DFT results

According to r2SCAN meta-GGA, Mn6SiGeC2 in I-42m has a lattice parameter a of 5.242 angstrom, a lattice parameter c of 8.351 angstrom, a crystallographic density Dx of 6.575 g/cm^3, an average nearest-neighbor distance ⟨dNN⟩ of 2.069 angstrom, a smallest first-neighbour distance of silicon of 2.440 angstrom and a maximum first-shell bond length around silicon of 2.621 angstrom. According to HSE06 hybrid DFT, Cs₂CdGeTe₄ in I4̄2m has a lattice parameter a of 9.248 angstrom, a lattice parameter c of 7.476 angstrom, a crystallographic density Dx of 4.993 g/cm^3 and an average nearest-neighbor distance ⟨dNN⟩ of 2.927 angstrom. At the r2SCAN meta-GGA level, Ca₂IrZnC in P4/mmm (under 15 GPa) shows a lattice parameter a of 4.763 angstrom, a lattice parameter c of 3.774 angstrom, a crystallographic density Dx of 6.784 g/cm^3, an average nearest-neighbor distance ⟨dNN⟩ of 2.315 angstrom, a smallest first-neighbour distance of iridium of 1.887 angstrom and a maximum first-shell bond length around iridium of 1.887 angstrom. At the r2SCAN meta-GGA level, Ti3Co3NiPtAl2 in Cm (-2.4% uniaxial strain along [010]) shows a lattice parameter a of 12.93 angstrom, a cell parameter along the b axis of 4.094 angstrom, a lattice parameter c of 5.222 angstrom, a crystallographic density Dx of 7.905 g/cm^3, an average nearest-neighbor distance ⟨dNN⟩ of 2.508 angstrom and a smallest first-neighbour distance of platinum of 2.576 angstrom. Experimentally, unstrained ZnS (6H, P63mc) has a = 3.821, c = 18.73 Å and a density of 4.099 g/cm³. At the HSE06 hybrid DFT level, 6H-zinc monosulfide (-3% strain applied along the [112̄0] axis) (remark: doubtful: the cell may not be fully relaxed) shows a lattice parameter a of 3.842 angstrom, a lattice parameter c of 18.93 angstrom, a crystallographic density Dx of 4.106 g/cm^3 and a mean transverse strain ε_trans of 1.043 %. According to r2SCAN meta-GGA, Ce₂N₂Cl₅ in Cmmm has a lattice parameter a of 8.494 angstrom, a cell parameter along the b axis of 14.01 angstrom, a lattice parameter c of 4.069 angstrom, a crystallographic density Dx of 3.329 g/cm^3, an average nearest-neighbor distance ⟨dNN⟩ of 2.455 angstrom and a smallest first-neighbour distance of cerium of 2.034 angstrom. In experiments on unstrained Cu2ZnGeS4 (stannite, I-42m), a = 5.342, c = 10.513 Å (300 K) and the density is 4.354 g/cm³ (300 K, X-ray). According to HSE06 hybrid DFT, stannite CZGeS in I4̄2m (+2% strain applied along the [001] axis) has a lattice parameter a of 5.252 angstrom, a lattice parameter c of 10.92 angstrom, a crystallographic density Dx of 4.335 g/cm^3, an average nearest-neighbor distance ⟨dNN⟩ of 2.272 angstrom, a smallest first-neighbour distance of copper of 2.313 angstrom and a maximum first-shell bond length around copper of 2.313 angstrom. At the DFT (PBEsol) level, RuFeP2 in P21/m (+0.5% biaxial strain in the (001) plane) shows a lattice parameter a of 5.339 angstrom, a cell parameter along the b axis of 3.064 angstrom, a lattice parameter c of 5.929 angstrom, a crystallographic density Dx of 7.495 g/cm^3, an average nearest-neighbor distance ⟨dNN⟩ of 2.263 angstrom and a smallest first-neighbour distance of ruthenium of 2.352 angstrom. Experimentally, unstrained Ba3In2O6 (I4/mmm) has a = 4.192, c = 21.689 Å (diffraction). According to r2SCAN meta-GGA, Ba₃In₂O₆ in I4/mmm (biaxially strained by -1.6% in the (001) plane) has a lattice parameter a of 4.140 angstrom, a lattice parameter c of 21.92 angstrom, a crystallographic density Dx of 6.521 g/cm^3, an average nearest-neighbor distance ⟨dNN⟩ of 2.251 angstrom, a smallest first-neighbour distance of oxygen of 2.097 angstrom and a maximum first-shell bond length around oxygen of 2.113 angstrom. At the r2SCAN meta-GGA level, CoCuAl in I4mm shows a lattice parameter a of 2.840 angstrom, a lattice parameter c of 8.603 angstrom, a crystallographic density Dx of 7.153 g/cm^3, an average nearest-neighbor distance ⟨dNN⟩ of 2.432 angstrom, a smallest first-neighbour distance of copper of 2.484 angstrom and a maximum first-shell bond length around copper of 2.840 angstrom. At the r2SCAN meta-GGA level, ordered GaAsSe₁.₅Te₁.₅ in P2/m (-1% strain applied along the [010] axis) shows a lattice parameter a of 6.760 angstrom, a cell parameter along the b axis of 3.871 angstrom, a lattice parameter c of 10.16 angstrom, a crystallographic density Dx of 5.811 g/cm^3, an average nearest-neighbor distance ⟨dNN⟩ of 2.665 angstrom and a smallest first-neighbour distance of tellurium of 2.699 angstrom. According to DFT (PBEsol), In₄SiS₄ in Cc (+2% strain applied along the [010] axis) has a lattice parameter a of 13.64 angstrom, a cell parameter along the b axis of 11.06 angstrom, a lattice parameter c of 6.509 angstrom, a crystallographic density Dx of 4.634 g/cm^3, an average nearest-neighbor distance ⟨dNN⟩ of 2.440 angstrom and a smallest first-neighbour distance of indium of 2.737 angstrom. Experimentally, SiO2 (P6322) has a = 5.01 Å (β-tridymite (intermediate)). Experimentally, SiO2 (hexagonal) has a density of 2650 kg/m³ (298 K). At the HSE06 hybrid DFT level, silicon(IV) oxide in P6₃22 shows a lattice parameter a of 5.079 angstrom, a lattice parameter c of 8.555 angstrom, a crystallographic density Dx of 2.088 g/cm^3 and an average nearest-neighbor distance ⟨dNN⟩ of 1.605 angstrom. According to r2SCAN meta-GGA, BaLaCuS₂Se in Cmcm (biaxially strained by +1.5% in the (100) plane) has a lattice parameter a of 4.160 angstrom, a cell parameter along the b axis of 13.98 angstrom, a lattice parameter c of 11.28 angstrom, a crystallographic density Dx of 4.888 g/cm^3, an average nearest-neighbor distance ⟨dNN⟩ of 2.612 angstrom and a smallest first-neighbour distance of lanthanum of 2.894 angstrom. According to HSE06+D3, Ga₆TeSe₂S₃ in P3m1 has a lattice parameter a of 3.727 angstrom, a lattice parameter c of 24.39 angstrom, a crystallographic density Dx of 4.528 g/cm^3 and an average nearest-neighbor distance ⟨dNN⟩ of 2.418 angstrom. According to r2SCAN meta-GGA, Mg2ScWO6 in R3 has a lattice parameter a of 5.201 angstrom, a lattice parameter c of 13.94 angstrom, a crystallographic density Dx of 5.697 g/cm^3 and an average nearest-neighbor distance ⟨dNN⟩ of 1.997 angstrom. At the r2SCAN meta-GGA level, GeSi₅ in P3̄m1 shows a lattice parameter a of 3.872 angstrom, a lattice parameter c of 18.97 angstrom, a crystallographic density Dx of 2.873 g/cm^3 and an average nearest-neighbor distance ⟨dNN⟩ of 2.365 angstrom. At the HSE06 hybrid DFT level, Mg₃Hg₄Se₂Te₅ in R3m (+0.8% strain applied along the [0001] axis) shows a lattice parameter a of 4.514 angstrom, a lattice parameter c of 77.69 angstrom, a crystallographic density Dx of 6.072 g/cm^3, an average nearest-neighbor distance ⟨dNN⟩ of 2.741 angstrom, a smallest first-neighbour distance of tellurium of 2.779 angstrom and a maximum first-shell bond length around tellurium of 2.849 angstrom. Measurements on LaSO (Cmce) find a = 13.215, b = 5.943, c = 5.938 Å (diffraction, on the paper's own axes). At the DFT (PBEsol) level, LaSO in Cmce shows a lattice parameter a of 13.15 angstrom, a cell parameter along the b axis of 5.868 angstrom, a lattice parameter c of 5.863 angstrom, a crystallographic density Dx of 5.491 g/cm^3, an average nearest-neighbor distance ⟨dNN⟩ of 2.280 angstrom and a smallest first-neighbour distance of oxygen of 2.368 angstrom. At the r2SCAN meta-GGA level, Pt2AuCu2Pd3 in C2/m (+2.4% uniaxial strain along [010]) shows a lattice parameter a of 7.682 angstrom, a cell parameter along the b axis of 7.986 angstrom, a lattice parameter c of 5.395 angstrom, a crystallographic density Dx of 14.57 g/cm^3, an average nearest-neighbor distance ⟨dNN⟩ of 2.697 angstrom and a smallest first-neighbour distance of palladium of 2.697 angstrom. At the r2SCAN meta-GGA level, Ru₃CuGa₄ in R3̄m (under 12 GPa) shows a lattice parameter a of 4.165 angstrom, a lattice parameter c of 20.32 angstrom, a crystallographic density Dx of 10.54 g/cm^3, an average nearest-neighbor distance ⟨dNN⟩ of 2.508 angstrom, a smallest first-neighbour distance of gallium of 2.481 angstrom and a maximum first-shell bond length around gallium of 2.932 angstrom. At the r2SCAN meta-GGA level, Ag₃InSnBi in R3 shows a lattice parameter a of 5.872 angstrom, a lattice parameter c of 13.68 angstrom and a crystallographic density Dx of 9.343 g/cm^3. According to r2SCAN+D3(BJ), Nb2Re2S5Te3 in P3m1 (-1% biaxial strain in the (0001) plane) has a lattice parameter a of 3.338 angstrom, a lattice parameter c of 25.27 angstrom, a crystallographic density Dx of 7.499 g/cm^3, an average nearest-neighbor distance ⟨dNN⟩ of 2.530 angstrom, a smallest first-neighbour distance of rhenium of 2.372 angstrom and a maximum first-shell bond length around rhenium of 2.693 angstrom. According to r2SCAN meta-GGA, cadmium hafnate in R3̄ (under 6 GPa) has a lattice parameter a of 5.470 angstrom, a lattice parameter c of 14.65 angstrom, a crystallographic density Dx of 8.896 g/cm^3 and an average nearest-neighbor distance ⟨dNN⟩ of 2.059 angstrom. According to r2SCAN meta-GGA, Ti5Ru4Al in P4/mmm has a lattice parameter a of 3.083 angstrom, a lattice parameter c of 15.47 angstrom, a crystallographic density Dx of 7.577 g/cm^3 and an average nearest-neighbor distance ⟨dNN⟩ of 2.652 angstrom. According to HSE06 hybrid DFT, Rb₂CuAgHfTe₄ in C222 (under 3 GPa) has a lattice parameter a of 6.293 angstrom, a cell parameter along the b axis of 14.30 angstrom, a lattice parameter c of 6.115 angstrom, a crystallographic density Dx of 6.222 g/cm^3, an average nearest-neighbor distance ⟨dNN⟩ of 2.868 angstrom and a smallest first-neighbour distance of tellurium of 2.616 angstrom. Experiment gives Co (hexagonal, P63/mmc) a density of 8.9 g/cm³ (298 K). According to r2SCAN meta-GGA, cobalt metal in Pm3̄n has a lattice parameter a of 4.437 angstrom, a crystallographic density Dx of 8.960 g/cm^3, an average nearest-neighbor distance ⟨dNN⟩ of 2.284 angstrom and a minimum distance from Co to any other atom of 2.219 angstrom. At the DFT (PBEsol) level, Mn₃Cu in Pmmn (-0.75% strain applied along the [001] axis) (remark: doubtful) shows a lattice parameter a of 4.000 angstrom, a cell parameter along the b axis of 4.992 angstrom, a lattice parameter c of 4.248 angstrom, a crystallographic density Dx of 8.943 g/cm^3, an average nearest-neighbor distance ⟨dNN⟩ of 2.440 angstrom and a smallest first-neighbour distance of manganese of 2.437 angstrom. According to r2SCAN meta-GGA, Zr₄SnC₂Sb in P6̄m2 has a lattice parameter a of 3.418 angstrom, a lattice parameter c of 14.30 angstrom, a crystallographic density Dx of 7.226 g/cm^3, an average nearest-neighbor distance ⟨dNN⟩ of 2.510 angstrom, a smallest first-neighbour distance of carbon of 2.324 angstrom and a maximum first-shell bond length around carbon of 2.329 angstrom. At the rev-vdW-DF2 level, VSn3Se8 in P-3m1 (-2.25% biaxial strain in the (0001) plane) shows a lattice parameter a of 3.702 angstrom, a lattice parameter c of 24.43 angstrom, a crystallographic density Dx of 5.949 g/cm^3, an average nearest-neighbor distance ⟨dNN⟩ of 2.667 angstrom, a smallest first-neighbour distance of tin of 2.702 angstrom and a maximum first-shell bond length around tin of 2.704 angstrom. According to DFT (PBEsol), Sc₉Al₃O₂ in P3̄m1 has a lattice parameter a of 6.171 angstrom, a lattice parameter c of 7.565 angstrom, a crystallographic density Dx of 3.445 g/cm^3 and an average nearest-neighbor distance ⟨dNN⟩ of 2.372 angstrom. Measurements on CdTe (F-43m) at ambient pressure find a density of 5.86 g/cm³ (300 K). At the r2SCAN meta-GGA level, cadmium(II) telluride in P6₃/mmc (under 4 GPa) shows a lattice parameter a of 4.797 angstrom, a lattice parameter c of 6.307 angstrom, a crystallographic density Dx of 6.341 g/cm^3, an average nearest-neighbor distance ⟨dNN⟩ of 2.770 angstrom and a mean bond length between the Cd site and its 3 nearest neighbours of 2.770 angstrom.